Computed values

Crystal; Symmetry; Case; Theory; Remark; Result; measured
ZrC (B1) with the C-richness parameter set to 1; -; -; our DFT code (PBE, five facets); -; "share of the leading facets 99.9 %; mean surface stress 2.78 N/m"; -
tetragonal NaPt3P; P4/nmm; -; DFT-r2SCAN; -; "density 12.51 g/cm³; energy above competing phases 34 meV/atom; cohesive energy 4.85 eV/atom; states at Fermi level 0.14 per eV per atom"; -
La3Si5 on Si, 3/3 Sn in plane 1, doped to 3 × 10²⁰ cm⁻³; -; -; DFT-PBEsol; -; "work of separation 2.71 J/m²; Fermi level's depth in the slab's own bands 0.00 eV"; -
Y2RuPd; Fm-3m; -; DFT-r2SCAN; -; "density 7.86 g/cm³; cohesive energy 5.28 eV/atom; states at Fermi level 0.404 per eV per atom"; -
cubic zirconium oxide sulfide; P213; -; DFT-r2SCAN; -; volume 15.6 Å³ per atom; volume 15.40 Å³/atom (diffraction)
GaAs with 20% GaP, doped with 10^18.8 cm⁻³ Be, grown at 900 °C with anion share 0.5; -; -; VASP (PBEsol with hybrid band edges); -; "log10 of the holes per cm³ 18.79; supersaturation -0.567 eV"; -
Be4P6N12S; P1; (01-1) surface; DFT-r2SCAN; may be polar; surface energy 1.68 J/m²; -
PrRh3B2; P6/mmm; -; DFT-r2SCAN; -; volume 13.6 Å³ per atom; volume 13.37 Å³/atom (diffraction)